Calculated properties

Task: estimate the DFT-LDA result for Hf2CTe (space group P63/mmc).
Answer: density of states within about 0.2 eV of the Fermi level 0.205 states/eV per atom

Task: estimate the WC result for Ce2TiO6 (space group P-3m1).
Answer: calculated smallest direct gap 1.150 eV

Task: estimate the PET-MAD-S 1.6 (machine-learned potential) result for YScN₂ (space group R3̄m, rhombohedral).
Answer: formation energy -2.1 eV per atom

Q: What does M06-SX give for platinum disulphide (space group P3̄m1, trigonal) (using the NiS₂ cell parameters)?
A: The calculated band gap is 0.7 eV.
In experiments on unstrained PtS2 (phase not stated), the band gap is 1.03 eV (indirect).

Task: estimate the PET-OMat-S (machine-learned potential) result for Sc₄RuFe (space group I422, tetragonal) (under an applied pressure of 4 GPa).
Answer: shear modulus (Hill average) 25.02 GPa, Young's modulus (Hill average) 69.19 GPa, elastic constant C11 131.7 GPa, elastic constant C12 87.25 GPa, elastic constant C13 67.79 GPa and elastic constant C33 175.7 GPa

Task: estimate the r2SCAN meta-GGA result for ScCd₂Zn (space group Fm3̄m, cubic) (using the ScAu₂Zn cell parameters).
Answer: bulk modulus 115 GPa

Task: estimate the GW (G₀W₀@HSE06) result for Li2CdTe2 (space group P21/m) (at 1 GPa).
Answer: calculated smallest direct gap 1.961 eV

Task: estimate the MACE-MPA-0 (machine-learned potential) result for Zr3TiO8 (space group Pmm2).
Answer: volume 12 Å³ per atom

Q: What does r²SCAN+D3(BJ) give for K₂AgAuTe₂ (space group C2/m, monoclinic)?
A: The volume is 33 Å³ per atom.

Q: What does SOGGA11 give for ScFeC₂ (space group Amm2, orthorhombic) (using the ErFeC₂ cell parameters)?
A: The net magnetic moment is 0.2 μB per atom.

Q: What does r2SCAN meta-GGA give for dhcp aluminium (+2.25% (0001) biaxial strain)?
A: The density of states within about 0.2 eV of the Fermi level is 0.353 states/eV per atom, the mean Fermi velocity is 13.75 10⁵ m/s, the energy relative to the unstrained cell is 9.294 meV/atom and the mean in-plane stress, positive in tension is 3.592 GPa.

Task: estimate the r2SCAN meta-GGA result for HfGeSn2Se8 (space group P-1) (on the lattice of HfZrSn2Se8).
Answer: calculated band gap 0.0 eV

Task: estimate the PET-OMAD-S (machine-learned potential) result for Ga₃Al₂P₃As₂ (space group R3m, rhombohedral).
Answer: volume 21 Å³ per atom

Q: What does HSE06 hybrid DFT give for TaO2 (space group I41/a)?
A: The calculated smallest direct gap is 1.557 eV.
When TaO2 (P42/mnm) is measured, the band gap is 0.3 eV (film, spectroscopic ellipsometry).

Task: estimate the HSE06 hybrid DFT result for FeSi-type chromium monogermanide (tetrahedral magnetic structure).
Answer: calculated band gap 0.0 eV

Q: What does r2SCAN meta-GGA give for Ag₃InSe₂ (space group R32, rhombohedral)?
A: The density is 7.413 g/cm³, the mean distance to the nearest neighbour is 2.817 Å, the lattice constant a is 6.534 Å, the lattice constant c is 10.84 Å and the mean distance from the In site to its 2 nearest neighbours is 3.057 Å.